Y2AsBi (P4/mmm), on the lattice of Y2AsSb by r²SCAN -> calculated energy band gap 0.00 eV
CdWSe4 (P2/c) by r²SCAN -> calculated energy band gap 0.00 eV
AlRu₃Ni₄ (Pmmm) by LAK -> calculated energy band gap 0.00 eV
alpha-PbO (P4/nmm), +1% uniaxial strain along [110] by PBE0-1/3 -> calculated energy band gap 3.05 eV [measured: unstrained PbO (litharge (α, tetragonal), P4/nmm): band gap = 1.9 eV]
FeCaOTe (P2₁/m) by HSE06 -> calculated energy band gap 2.56 eV
Hg₂ZnMgTe₄ (I4̄2m), +3% biaxial strain in the (001) plane, other dimensions held by TPSSh -> calculated energy band gap 0.88 eV
Ni₃BaO₄ (Cmmm) by PBEsol (remark: not the ground state) -> calculated energy band gap 0.00 eV
LuYH₂O₂S₂ (Pm), +1.2% biaxial strain in the (001) plane by HSE06 -> calculated energy band gap 3.80 eV
CoFeCr₆B₄ (Amm2), +0.8% biaxial strain in the (001) plane by PBEsol -> calculated energy band gap 0.00 eV
RbLaS2 (R-3m), on the lattice of RbLaSe2 by HSE06 -> calculated energy band gap 3.64 eV [measured: RbLaS2 (R-3m): optical gap = 3.84 eV (at room temperature, from photoluminescence excitation spectra, on an Eu-doped single crystal)]
CoLaC₂ (P4/nmm), on the lattice of ScCoC2 by r²SCAN -> calculated energy band gap 0.00 eV
orthorhombic perovskite TiBaO₃, +5.4% shear strain between [001] and [010] by HSE06 -> calculated energy band gap 3.50 eV [measured: TiBaO3 (P4mm): band gap = 3.2 eV (undoped)]